When VAu3 (P63/mmc) is calculated with GGA-PBEsol (remark: not the ground state), the electronic density of states near the Fermi level (within about 0.2 eV) is 1.072 states/eV per atom, the degree of spin polarisation around E_F is 51.98 % and the maximum site-projected spin moment is 2.089 μ_B.
We ran HSE03 on Ti8Al(001) surface (I4/mmm, No. 139) (3.9 Å thin film) (remark: doubtful: it includes the strain energy of another functional's geometry) and found that its surface energy is 1.7 J/m2.
When GaAlBAs3(010) surface (Cm, No. 8) (9.4 Å thin film) is calculated with PET-OMAD-S (machine-learned potential), the surface energy is 0.7 J/m2.
When H at the O position in scheelite-type calcium molybdenum oxide (I41/a, No. 88) (site fraction 1/16) is calculated with r2SCAN+rVV10, the computed widest gap in the density of states around E_F is 2.747 eV and the computed highest occupied to lowest unoccupied eigenvalue gap is 0.904 eV. Measurements on undoped CaMoO4 (I41/a) find a band gap of 3.87 eV (powder, optical band gap).
We ran HSE12+SOC on laurionite-type SrHOI(010) surface (10.5 Å thin film) and found that its ionization potential (IP) is 5.9 eV.
We ran PET-OMAD-S (machine-learned potential) on Ca3IrIn3Ge2 (P-62m, No. 189) and found that its min. optical phonon freq. at Γ (imag. as negative) is 86.00 cm^-1.
We ran BEEF-vdW on a neutral vacant O site (site 2 of 2) in Ba5LaO6 (C2/m, No. 12) (vs. pure elements, 36 atoms/cell) (remark: doubtful: it includes the strain energy of another functional's geometry) and found that its energy of formation is 6.5 eV.
We ran r²SCAN on alpha-Sr2VO4(100) surface (I4/mmm, No. 139) (9.4 Å thin film) and found that its WF is 2.6 eV.